Simulation summary

Crystal, Space group, System, experiment, Theory, Remark, Work function Φ [eV]
ordered PtGe0.5Si0.5, "Pmn2_1, orthorhombic", "(100) surface plane, t_film = 3.6 Å", -, DFT (PBEsol), -, 4.88
IrCoGeSi, P21, "(100) surface, 9.2 Å film", -, DFT (r2SCAN), -, 4.63
AuInSn2, P4/mmm, "(110) surface, 7.3 Å film", -, DFT (PBE), -, 4.18
MoNi, "P4/mmm, tetragonal", "(110) surface plane, t_film = 9.2 Å", -, DFT (PBEsol), -, 4.36
tungsten silicide, -, "(110) film, thickness ≈ 9 Å", -, DFT (PBEsol), -, 4.42
TiPdSi2, P21/m, "(010) surface, 5.3 Å film", -, PW91, -, 4.23
β-nickel monoaluminide, -, "(110) surface plane, t_film = 18.4 Å", "work function = 4.81 eV (CsCl structure (B2), (110) face, photoemission low-energy cutoff)", DFT (PBEsol), -, 4.83
TiSnSSe3, Pm, "sheet, 1 layer", -, rev-vdW-DF2, -, 5.90
TiGeSi, Fdd2, "(100) surface, 4.9 Å film", -, DFT (LDA), -, 4.77
elemental tin, -, "(100) film, thickness ~12 Å, In replacing the outermost Sn atoms", -, DFT (PBE), -, 3.97
CuHf2Pt, "P4/mmm, tetragonal", "(110) surface plane, t_film = 7.0 Å", -, DFT (r2SCAN), -, 4.02
MoReS4, "Pm, monoclinic", "sheet, 3 layers thick", -, optB86b-vdW, -, 4.64
AuIn4, "Ccce, orthorhombic", "(110) surface plane, t_film = 5.6 Å", -, DFT (PBEsol), -, 4.16
AgAl, "P-6m2, hexagonal", "(11-20) surface plane, t_film = 7.4 Å", -, DFT (PBE), -, 4.19
Cu2Ni3Sn2, C2/m, "(001) surface, 4.8 Å film", -, DFT (PBE), -, 4.30
O4TiW, "P2_1/c, monoclinic", "(001) surface plane, t_film = 7.4 Å", -, DFT (PBEsol), -, 4.23
Fe2CoMn, P4/mmm, "(110) surface, 3.9 Å film", -, DFT (PBE), -, 4.75
AlCu, P-6m2, "(11-20) surface, 6.9 Å film", -, DFT (r2SCAN), -, 4.22
MnFe2, Fmmm, "(001) surface, 12.1 Å film", -, DFT (PBE), -, 4.82
C3Ta2Zr, "P-3m1, trigonal", "(10-10) surface plane, t_film = 5.5 Å", -, vdW-DF-cx, -, 4.22
AlO3V, "R-3, rhombohedral", "(0001) surface plane, t_film = 4.5 Å", -, DFT (r2SCAN), -, 3.47
C3Ge2Si4Sn, "R3m, rhombohedral", "(11-20) surface plane, t_film = 5.3 Å", -, DFT (PBE), -, 4.47
NbW3S5Se3, Cm, "sheet, 1 layer", -, PBE+D3(BJ), doubtful, 5.43
ThCr2Si2-type As2BaRh2, -, "(101) surface plane, t_film = 11.5 Å", -, DFT (r2SCAN), -, 4.05